{"compound": "LiZnCl3", "system": "sheet", "method": "HISS", "theoretical maximum gap around the Fermi energy [eV]": 7.011, "theoretical gap between the highest occupied and lowest unoccupied levels [eV]": 7.011}
{"compound": "Fr₂HCl", "space_group": "R3̄m", "method": "MVS", "theoretical maximum gap around the Fermi energy [eV]": 3.669, "theoretical gap between the highest occupied and lowest unoccupied levels [eV]": 3.669}
{"compound": "tetragonal lithium yttrium fluoride", "system": "neutral lithium-on-yttrium antisite defect, 24-atom host supercell", "observed": "undoped LiYF4 (I41/a): optical gap 10.5 eV (host band transition energy)", "method": "r²SCAN-L", "remark": "doubtful: the cell, or its vacuum, may be too small for this result", "theoretical maximum gap around the Fermi energy [eV]": 6.848, "theoretical gap between the highest occupied and lowest unoccupied levels [eV]": 0.598}
{"compound": "MgGa₂Te₄", "space_group": "I4̄", "system": "substitutional bromine impurity at the tellurium site, 1 out of 20", "method": "r2SCAN", "theoretical maximum gap around the Fermi energy [eV]": 1.379, "theoretical gap between the highest occupied and lowest unoccupied levels [eV]": 0.000}
{"compound": "Cd3STe2", "space_group": "P3m1", "system": "P substituting for S, 1 in 4", "method": "MS1", "theoretical maximum gap around the Fermi energy [eV]": 0.715, "theoretical gap between the highest occupied and lowest unoccupied levels [eV]": 0.000}
{"compound": "thortveitite-type scandium digermanate", "method": "HSE06", "theoretical maximum gap around the Fermi energy [eV]": 6.359, "theoretical gap between the highest occupied and lowest unoccupied levels [eV]": 6.359}
{"compound": "ordered In₀.₂₅Ga₀.₇₅P₀.₈₇₅As₀.₁₂₅", "space_group": "R3m", "method": "HSE06", "theoretical maximum gap around the Fermi energy [eV]": 1.686, "theoretical gap between the highest occupied and lowest unoccupied levels [eV]": 1.686}
{"compound": "gamma-gallium(II) selenide", "system": "substitutional rhodium impurity at the gallium site (site 1 of 2), 1 out of 14", "observed": "undoped GaSe (R3m): band gap 2.0 eV", "method": "HISS", "theoretical maximum gap around the Fermi energy [eV]": 0.996, "theoretical gap between the highest occupied and lowest unoccupied levels [eV]": 0.996, "total spin moment per cell [μB]": 2, "largest local magnetic moment (spin contribution) [μB]": 1.272}